cubic RbSbBr₆ [F4̄3m] by r2SCAN+rVV10 => calculated electronic band gap 0.39 eV
monoclinic La₂Mg₉Sb₈ [C2] by HSE06 => calculated electronic band gap 0.80 eV
orthorhombic Rb₂PdS₂ [Immm] by HSE06 => calculated electronic band gap 2.28 eV
VBr5 [Pmmn] by HSE06 => calculated electronic band gap 1.45 eV
orthorhombic NbAlB [Cmcm] by r²SCAN => calculated electronic band gap 0.00 eV
orthorhombic CsAuTe [Pnma] by r²SCAN => calculated electronic band gap 2.07 eV
monoclinic AgAl₂Cl₇ [Cc] by HSE06 => calculated electronic band gap 5.46 eV
monoclinic Cs₂KFe₂S₄ [C2/m] by r²SCAN => calculated electronic band gap 1.46 eV
trigonal SnO₂ [P3̄m1] by DD-r2SCANH with spin-orbit coupling => calculated electronic band gap 4.87 eV [measured: SnO2 (P42/mnm): band gap 3.5 eV (n-type electrode)]
cubic CsSnCl₃ by GW (G0W0@HSE06) => calculated electronic band gap 2.04 eV [measured: band gap 2.83 eV (cubic perovskite, powder, 300 K, UV-visible diffuse reflectance)]
tetragonal BPS₄ [I4̄], start: r²SCAN by GW (G0W0@r2SCAN) => calculated electronic band gap 3.83 eV [measured: BPS4 (alloy, Ibam): band gap 3.3 eV (UV-vis-NIR spectroscopy)]
tetragonal Cd₃BeS₄ [I4̄2m] by DD-RSH-CAM with spin-orbit coupling => calculated electronic band gap 3.23 eV